Calculated properties

At the PBEsol level, TiAgAl$_{5}$ in P4/mmm, #123 shows a resistivity ρ at 300 K of 29.1 μΩ·cm.
According to PBEsol, AlRu in P4/mmm, #123 has a resistivity ρ at 300 K of 6.6 μΩ·cm. When AlRu (Pm-3m) is measured, the resistivity is 14.3 μΩ cm (polycrystal, 300 K, van der Pauw).
According to r2SCAN, ScPdAg in I4mm has a resistivity ρ at 300 K of 15.2 μΩ·cm.
According to PBEsol, NbVN$_{2}$ in P$\bar{6}$, #174 (remark: doubtful) has a resistivity ρ at 300 K of 32.0 μΩ·cm.
At the r2SCAN level, YTiN2 in R-3m shows a resistivity ρ at 300 K of 20.9 μΩ·cm.
According to r2SCAN, LaScPS in R3m, #160 has a resistivity ρ at 300 K of 17.7 μΩ·cm.
According to r2SCAN, NbRhPtPd in I$\bar{4}$m2, #119 (on the lattice of NbRhPtCu) has a resistivity ρ at 300 K of 16.9 μΩ·cm.
According to r2SCAN, Sc2ZnGa in Fm-3m has a resistivity ρ at 300 K of 23.0 μΩ·cm.
According to PBEsol, W$_{3}$NbC$_{2}$N$_{2}$ in Pmm2, #25 has a resistivity ρ at 300 K of 27.3 μΩ·cm.
At the r2SCAN level, CaOs$_{2}$As$_{2}$ in I4/mmm, #139 shows a resistivity ρ at 300 K of 40.3 μΩ·cm.
At the PBEsol level, WP2 in C2/m (+1.8% shear strain between [100] and [010]) shows a resistivity ρ at 300 K of 45.4 μΩ·cm.
At the r2SCAN level, LaRhSi$_{2}$ in R$\bar{3}$m, #166 shows a resistivity ρ at 300 K of 38.5 μΩ·cm.